Within DFT (LDA), LiSe3S5 (space group P1) is found to have a ΔH_f of -0.27 eV per atom.

Within DFT-PBEsol, Na2YBiTe3Se (space group Pm) ((010) biaxial strain, ε = -2%) is found to have an E_strained − E_unstrained of 5.014 meV/atom and a mean in-plane stress σ_∥ (positive = tensile) of -1.387 GPa.

Ba3SrZn2Bi2Sb2 (space group Pm) was studied in PET-OMat-S (machine-learned potential), where its lowest zone-centre optic mode frequency (negative when imaginary) equals 33.05 cm^-1.

Within vdW-DF2, Ti2MoC2Si (space group P3m1) is found to have a cell volume per atom of 12.7 A^3/atom.

Within r2SCAN+D3(BJ)-ATM, In8PAs7 (space group R3m) is found to have a calculated minimum direct energy gap of 0.164 eV.

Na2CaHfTe4 (space group P2/m) was studied in WC (remark: doubtful: the gap is so narrow that the bands may be inverted), where its conduction-band effective mass equals 0.31 m_e.

RhCu2Ga (space group P4/mmm) (+1% uniaxial strain along [110]) was studied in DFT-HSE06 (remark: without LO-TO splitting), where its maximum zone-center phonon frequency (no LO-TO splitting) equals 237 cm^-1.

In the lab, CaTa2O6 (Pnma) shows a volume of 12.41 Å³/atom (diffraction). calcium metatantalate (space group C2/m) was studied in PET-OMAD-S (machine-learned potential), where its cell volume per atom equals 13.7 A^3/atom.